Within PBE, Cs$_2$LaTa$_2$O$_8$ (P4/mmm) (remark: doubtful: the average over energy may be far from the value at the Fermi level itself, and can even change the other way) is found to have a density of states within about 0.4 eV of the Fermi level of 0.379 states/eV per atom.

In$_3$PAs$_2$ (Imm2) was studied in LDA, where its lattice constant a equals 4.222 Å, its lattice constant b equals 12.66 Å, its lattice constant c equals 5.963 Å, its density equals 5.471 g/cm³ and its mean distance to the nearest neighbour equals 2.558 Å.

LuTaO$_4$ (P2/c) (-3% biaxial strain in the (001) plane) was studied in PET-OMAD-S (machine-learned potential), where its volume equals 12 Å³/atom. Experimentally, unstrained LuTaO4 (P2/c) has a volume of 11.92 Å³/atom (diffraction).

MgZnO$_2$ (Pmn2$_1$) (+2% biaxial strain in the (001) plane) was studied in PBEsol, where its longest distance from Zn to its first shell of neighbours equals 2.004 Å and its strain normal to the (001) plane equals -2.462 %.

Within PBE0, goethite (HFeO$_2$) (+1.5% uniaxial strain along [100]) is found to have a calculated smallest direct gap of 4.150 eV and a largest spin moment on one atom of 3.916 μB. As measured, unstrained HFeO2 (Pnma) has an ordered moment of 3.8 μB (powder, for Fe, quoted from Bocquet and Kennedy).

C15 ZrV2 (Fd-3m) was studied in TPSS, where its formation energy equals 0.1 eV/atom.

CsKF2 (R-3m) (at 2 GPa) was studied in PET-OMAD-S (machine-learned potential), where its bulk modulus equals 37 GPa.

SnC3O8 (C2) was studied in r2SCAN+rVV10 (remark: doubtful: it includes the strain energy of another functional's geometry), where its formation energy equals -1.2 eV/atom.

Within r2SCAN, AuGaSeTe (P3m1) is found to have a density of states within about 0.2 eV of the Fermi level of 0.165 states/eV per atom and a mean Fermi velocity of 3.014 10⁵ m/s.

cubic PbTiO3 (Pm-3m) was studied in PBEsol (remark: doubtful), where its lowest optical phonon at the zone centre (negative if imaginary) equals -149.3 cm⁻¹.

Within rVV10, CsCl-type LiHg (Pm-3m) (-0.75% uniaxial strain along [110]) is found to have a density of states within about 0.2 eV of the Fermi level of 0.323 states/eV per atom, a mean Fermi velocity of 11.39 10⁵ m/s, an energy relative to the unstrained cell of 0.038 meV/atom and a uniaxial stress, positive in tension of -0.172 GPa.

Within PBE, Er2TbCo13C2 (P6/mmm) is found to have a volume of 13 Å³/atom.